r²SCAN gives YAuZn2Ge (space group I4mm) a volume per atom of 19 Å³/atom.
r²SCAN predicts that NaLi2LaBi2 (space group P-3m1) has a volume per atom of 26 Å³/atom.
GGA-PBEsol predicts that La4O3 (space group I4/mmm) ((001)-plane biaxial strain: +0.5%) has a volume per atom of 19 Å³/atom.
GGA-PBEsol gives CoPt4 (space group I4/mmm) (alternating spin-up and spin-down (101) planes) a volume per atom of 14 Å³/atom.
OFR2 gives AgAuCu2In (space group R3m) a volume per atom of 16 Å³/atom.
r²SCAN-L gives AgGa2LaMg (space group I-4m2) a volume per atom of 22 Å³/atom.
Measurements on unstrained AuSn4 (Aea2) find a volume of 24.84 Å³/atom (diffraction). GGA-PBEsol predicts that eta-AuSn4 (space group Ccce) (+2% biaxial strain in the (001) plane) has a volume per atom of 25 Å³/atom.
r²SCAN+D3(BJ)+SOC gives C4Ta2WZr (space group C2/m) a volume per atom of 11 Å³/atom.
r²SCAN predicts that C4MoSi2Ta (space group P3m1) (ordered, space group P3m1, 10% unlike pairs) has a volume per atom of 12 Å³/atom.
GGA-PBEsol gives rhombohedral erbium oxyfluoride ((0001)-plane biaxial strain: -1%) a volume per atom of 13 Å³/atom.
vdW-DF3-opt1 predicts that RuTaW6 (space group P4/mmm) has a volume per atom of 16 Å³/atom.
GFN1-xTB (tight binding) predicts that AlAs2Ga3PSb (space group P1) has a volume per atom of 24 Å³/atom.
r²SCAN+rVV10 gives calcium titanium sulfide (space group Pm-3m) a volume per atom of 21 Å³/atom.
HSE gives CuGa3Y2Zn4 (space group P-4m2) ((100)-plane biaxial strain: +1%) a volume per atom of 18 Å³/atom.
r²SCAN+D3(BJ)-ATM predicts that C4H12Cl6O4Ta2 (space group P-1) has a volume per atom of 13 Å³/atom.
rVV10 predicts that Cl2H10N2O4Si3 (space group P-1) has a volume per atom of 12 Å³/atom.
In the lab, SnF4 (I4/mmm) at ambient pressure shows a volume of 13.01 Å³/atom (diffraction). PET-OMat-S+D3(BJ) (machine-learned potential) predicts that tin(IV) fluoride (space group C2/c) (4 GPa) has a volume per atom of 11 Å³/atom.
rVV10 predicts that Se8Sn2TaV (space group P-1) has a volume per atom of 25 Å³/atom.
PET-MAD-S 1.6 (machine-learned potential) predicts that Ga5AlN3As3 (space group P3m1) (+1.2% biaxial strain in the (0001) plane) has a volume per atom of 17 Å³/atom.
r²SCAN predicts that CoRhRu6Sc8 (space group Cmmm) (+3% axial strain in the [010] direction) has a volume per atom of 16 Å³/atom.
Experiment gives unstrained AgGaTe2 (I-42d) a volume of 29.51 Å³/atom (diffraction). r²SCAN predicts that chalcopyrite silver gallium telluride (-1% axial strain in the [110] direction) has a volume per atom of 31 Å³/atom.
rigid-ion Morse (force field) predicts that CaCu2O2 (space group I41/amd) (remark: doubtful: it relaxed to a cell whose proportions differ from the given one's by over 8%) has a volume per atom of 11 Å³/atom.
MS2 gives Cu5AgP (space group P4/mmm) a volume per atom of 13 Å³/atom.
r²SCAN+SOC predicts that LiPdV2 (space group P4/mmm) has a volume per atom of 13 Å³/atom.
When C18H12N4 (P-1) is measured, the volume is 11.19 Å³/atom (295 K, diffraction). r²SCAN+D3(BJ) predicts that C18H12N4 (space group P-1) has a volume per atom of 11 Å³/atom.
As measured, FePt (P4/mmm) has a volume of 13.70 Å³/atom (diffraction). MEAM (force field) predicts that fct iron platinum has a volume per atom of 13 Å³/atom.
r²SCAN gives Ag2MgSe4Sn (space group I-42m) ((110)-plane biaxial strain: -0.75%) a volume per atom of 27 Å³/atom.
GGA-PBEsol predicts that FeCoNi3 (space group Cmcm) has a volume per atom of 11 Å³/atom.
r²SCAN+rVV10 gives SeTe2 (space group P6_3mc) (-1.5% axial strain in the [0001] direction) a volume per atom of 30 Å³/atom.
r²SCAN predicts that Sn4GeSiC2 (space group Pm) (+1.5% uniaxial strain along [100]) has a volume per atom of 23 Å³/atom.
r²SCAN+D3(BJ) gives C6F8O4 (space group P-1) (-1.5% axial strain in the [100] direction) a volume per atom of 12 Å³/atom.
HSE predicts that BrCl2IPtRb2 (space group Amm2) has a volume per atom of 37 Å³/atom.